Computed values

crystal & space group & case & theory & remark & result & experiment \\
\hline
Zn3Ga5 & R-3m & - & hybrid DFT (HSE06) & doubtful & density of states within about 0.4 eV of the Fermi level 0.320 states/eV per atom & - \\
Pd$_{3}$CuSe$_{6}$ & R3 & sulfur on the selenium site (site 1 of 2), 1 of 24 replaced & HSE03 & - & density of states within about 0.4 eV of the Fermi level 0.345 states/eV per atom & - \\
NbSn$_{2}$S$_{4}$Se$_{2}$ & C2/m & - & HSE06+D3(BJ) & - & density of states within about 0.4 eV of the Fermi level 0.190 states/eV per atom & - \\
UPtAl & P$\bar{6}$2m & - & DFT (PBEsol) & - & density of states within about 0.4 eV of the Fermi level 1.831 states/eV per atom; spin polarisation near the Fermi level 64.42 %; largest spin moment on one atom 1.716 μB & ordered moment = 1.18 μB (for U, 2 K, polarised neutron diffraction in 9.6 T) \\
Au$_{13}$Ag$_{3}$ & Amm2 & lithium on the silver site (next to 2 Ag and 10 Au), 1 of 6 replaced & hybrid DFT (HSE06) & doubtful & density of states within about 0.4 eV of the Fermi level 0.226 states/eV per atom & - \\
Ba$_{2}$CuO$_{3}$ & Immm & niobium on the copper site, 1 of 5 replaced & hybrid DFT (HSE06) & - & density of states within about 0.4 eV of the Fermi level 0.123 states/eV per atom & - \\
CaCu$_{3}$S$_{3}$ & R$\bar{3}$ & lead on the calcium site, 1 of 4 replaced & DFT (LDA) & - & density of states within about 0.4 eV of the Fermi level 0.547 states/eV per atom & - \\
Sr2IrN2 & I4/mmm & neutral Sr vacancy, 25-atom cell & r2SCAN+SOC & - & density of states within about 0.4 eV of the Fermi level 0.512 states/eV per atom & - \\
IrRh5Pt4 & P4/mmm & - & hybrid DFT (HSE06) & - & density of states within about 0.4 eV of the Fermi level 0.952 states/eV per atom & - \\
Ca$_{2}$Pt$_{4}$GaSi$_{3}$ & P$\bar{4}$m2 & neutral hydrogen interstitial defect, 40-atom simulation cell & hybrid DFT (HSE06) & - & density of states within about 0.4 eV of the Fermi level 0.383 states/eV per atom & - \\
Pd14CuBi & Amm2 & - & hybrid DFT (HSE06) & - & density of states within about 0.4 eV of the Fermi level 0.934 states/eV per atom & - \\
Ti$_{4}$Rh$_{2}$Pt$_{2}$Cu$_{3}$AgAl$_{4}$ & I$\bar{4}$2m & - & hybrid DFT (HSE06) & - & density of states within about 0.4 eV of the Fermi level 0.438 states/eV per atom; energy of mixing from Ti2RhPtCu2Al2 and Ti2RhPtAg2Al2 in the P-4m2 structure 5.589 meV/atom & - \\
ZrCo$_{3}$Si$_{2}$ & C2/m & neutral missing silicon atom (7-fold site), 36-atom simulation cell & DFT (r2SCAN) & doubtful: the cells may be in different spin or electronic states, so their differences needn't come from the stated change & density of states within about 0.4 eV of the Fermi level 0.649 states/eV per atom & - \\
AgAuCu$_{2}$In$_{8}$ & I4/mmm & - & SCAN & - & density of states within about 0.4 eV of the Fermi level 0.336 states/eV per atom & - \\
TaW$_{2}$Mo & F$\bar{4}$3m & neutral molybdenum-on-tungsten antisite (next to 4 Mo and 4 W), 32-atom simulation cell & DFT (PBEsol) & - & density of states within about 0.4 eV of the Fermi level 0.461 states/eV per atom & - \\
MgNiSi & I4/mmm & neutral Si vacancy, 30-atom cell & DFT (r2SCAN) & - & density of states within about 0.4 eV of the Fermi level 0.482 states/eV per atom & - \\
CaLa2Ru & C2/m & neutral H interstitial, 24-atom cell & SCAN+rVV10 & - & density of states within about 0.4 eV of the Fermi level 0.739 states/eV per atom & - \\
In$_{6}$AsSb$_{5}$ & Amm2 & - & vdW-DF-cx & - & density of states within about 0.4 eV of the Fermi level 0.341 states/eV per atom & - \\
Ir$_{2}$NiCu$_{2}$Al$_{3}$ & Cmm2 & neutral missing copper atom, 32-atom simulation cell & TM & - & density of states within about 0.4 eV of the Fermi level 0.519 states/eV per atom & - \\
LaIr$_{2}$SnGe & P4/nmm & indium on the germanium site, 1 of 8 replaced & DFT (PBEsol) & - & density of states within about 0.4 eV of the Fermi level 0.591 states/eV per atom & - \\
La2PdAs2 & P63/mmc & Ni substituting for Pd, 1 in 6 & r2SCAN+rVV10 & - & density of states within about 0.4 eV of the Fermi level 0.229 states/eV per atom & - \\
Ag$_{2}$Sn & P$\bar{6}$2m & neutral missing silver atom (13-fold site), 27-atom simulation cell & DFT (PBEsol) & - & density of states within about 0.4 eV of the Fermi level 0.314 states/eV per atom & - \\
YCoGe & P4/nmm & neutral Co-on-Y antisite, 24-atom cell & DFT (r2SCAN) & - & density of states within about 0.4 eV of the Fermi level 0.669 states/eV per atom; spin polarisation near the Fermi level 0.97 %; net spin moment of the cell 5.523 μB; largest spin moment on one atom 2.104 μB & - \\
FeCo$_{4}$Ni$_{3}$B$_{4}$ & Amm2 & gallium on the nickel site (next to 4 B, 6 Co, 1 Fe and 4 Ni), 1 of 9 replaced & DFT (PBEsol) & doubtful & density of states within about 0.4 eV of the Fermi level 0.883 states/eV per atom; spin polarisation near the Fermi level -13.89 %; net spin moment of the cell 9.334 μB; largest spin moment on one atom 1.855 μB & - \\